Calculated properties

At the r²SCAN level, SrAgAs (space group P6₃/mmc, no. 194) shows a V/N of 24.9 Å^3/atom. Experiment gives SrAgAs (P63/mmc) a volume of 24.55 Å³/atom (diffraction).

According to GFN1-xTB (tight binding), wurtzite Si₀.₅Ge₀.₅ has a lowest zone-center optical phonon frequency (negative if imaginary) of 62.24 cm⁻¹.

At the PBE+U level, gadolinium zirconate pyrochlore shows a largest atomic spin magnetic moment of 6.840 μ_B.

At the SevenNet-0+D3(BJ) (machine-learned potential) level, ordered Mg₀.₅Zn₀.₅SnO₃ (space group R3, no. 146) (remark: without LO-TO splitting) shows a highest phonon wavenumber at q = 0 (without LO–TO splitting) of 602 cm⁻¹.